Calculated properties

In the lab, NaNCO (R3m) at ambient pressure shows a volume of 13.93 Å³/atom (diffraction). We ran r2SCAN on NaNCO (R3m) (at 2 GPa) and found that its volume is 13.0 Å³ per atom.
When MAX-phase Ti2AlN (+0.5% (0001) biaxial strain) is calculated with PBE, the volume is 13.3 Å³ per atom.
Measurements on CdS (F-43m) find a volume of 24.81 Å³/atom (diffraction). When zinc-blende CdS is calculated with SCAN, the volume is 25.1 Å³ per atom.
When ordered Hf0.25Ti0.75N (Cmmm) is calculated with PBEsol, the volume is 9.9 Å³ per atom.
When β-LiAl (at p = 10 GPa) is calculated with PET-MAD-S 1.6 (machine-learned potential), the volume is 13.4 Å³ per atom.
We ran LAK on γ-TiAl and found that its volume is 16.4 Å³ per atom.
When ordered Mg0.5Cd0.5Se (P3m1) is calculated with PBEsol, the volume is 27.2 Å³ per atom.
We ran PBEsol on BaPb2P2 (P-3m1) and found that its volume is 29.5 Å³ per atom.
We ran r2SCAN on Hf2VCN2 (P3m1) and found that its volume is 10.9 Å³ per atom.
In the lab, AgLa (Pm-3m) shows a volume of 26.58 Å³/atom (diffraction). We ran LDA on AgLa (Pm-3m) and found that its volume is 25.5 Å³ per atom.
As measured, BN (F-43m) has a volume of 5.91 Å³/atom (diffraction). We ran rev-vdW-DF2 on w-BN (P63mc) and found that its volume is 5.9 Å³ per atom.
When Au (Fm-3m) is measured, the volume is 16.96 Å³/atom (diffraction). We ran r2SCAN on face-centered cubic Au and found that its volume is 17.5 Å³ per atom.
We ran PET-OMAD-S (machine-learned potential) on TaVAl6 (Cmmm) and found that its volume is 15.1 Å³ per atom.
When AlBNP (R3m) is calculated with r2SCAN+D3(BJ), the volume is 11.3 Å³ per atom.
When D022 TiAl3 (I4/mmm) (at p = 9 GPa) is calculated with rVV10, the volume is 14.8 Å³ per atom.
When TaN (P63/mmc) is measured, the volume is 9.89 Å³/atom (diffraction). When TaN (P63/mmc) is calculated with PBEsol, the volume is 10.6 Å³ per atom.
In the lab, Nb3Sb (Pm-3n) shows a volume of 18.24 Å³/atom (diffraction). When Nb3Sb (Pm-3n) is calculated with PBE, the volume is 18.7 Å³ per atom.
When GaBO3 (R-3c) is measured, the volume is 8.53 Å³/atom (100 K, diffraction). When calcite-type GaBO3 is calculated with PBE, the volume is 9.0 Å³ per atom.
As measured, BaSe (Fm-3m) has a volume of 35.94 Å³/atom (diffraction). When rock-salt BaSe (Fm-3m) is calculated with PET-OMAD-S (machine-learned potential), the volume is 35.3 Å³ per atom.
When ordered GeS0.5Te0.5 (R3m) (+0.75% (0001) biaxial strain) is calculated with rev-vdW-DF2, the volume is 24.0 Å³ per atom.
In the lab, ScAs (Fm-3m) at ambient pressure shows a volume of 20.39 Å³/atom (diffraction). We ran r2SCAN on B1 ScAs (at p = 2 GPa) and found that its volume is 20.1 Å³ per atom.
When ordered Sn0.5Si0.5C (P-4m2) is calculated with PBE, the volume is 13.2 Å³ per atom.
When LaAgSb2 (P4/nmm) is calculated with PBE, the volume is 26.8 Å³ per atom.
We ran PET-OMAD-S (machine-learned potential) on TiTaWAl5 (P4/mmm) and found that its volume is 15.7 Å³ per atom.
Measurements on ScB2 (P6/mmm) find a volume of 10.08 Å³/atom (diffraction). When AlB2-type ScB2 (P6/mmm) is calculated with PBEsol, the volume is 9.8 Å³ per atom.
When ScInAlN3 (P3m1) is calculated with PBE, the volume is 11.1 Å³ per atom.
We ran LDA on ordered AlSe0.5S0.5 (R3m) and found that its volume is 22.3 Å³ per atom.
As measured, unstrained BPO4 (I-4) has a volume of 10.38 Å³/atom (diffraction). We ran PET-OMAD-S+D3(BJ) (machine-learned potential) on cristobalite-type BPO4 (I-4) (-1.5% (100) biaxial strain) and found that its volume is 10.1 Å³ per atom.
We ran PBE on Ti2AlC MAX phase (P63/mmc) (+1.5% biaxial strain in the (0001) plane) and found that its volume is 14.3 Å³ per atom.
When KMgBi (P4/nmm) is calculated with PBEsol, the volume is 33.0 Å³ per atom.
Experimentally, Lu (P63/mmc) has a volume of 29.69 Å³/atom (diffraction). We ran PBEsol on hexagonal close-packed Lu and found that its volume is 27.5 Å³ per atom.
We ran MACE-MPA-0 (machine-learned potential) on RhO2 (P42/mnm) and found that its volume is 10.9 Å³ per atom.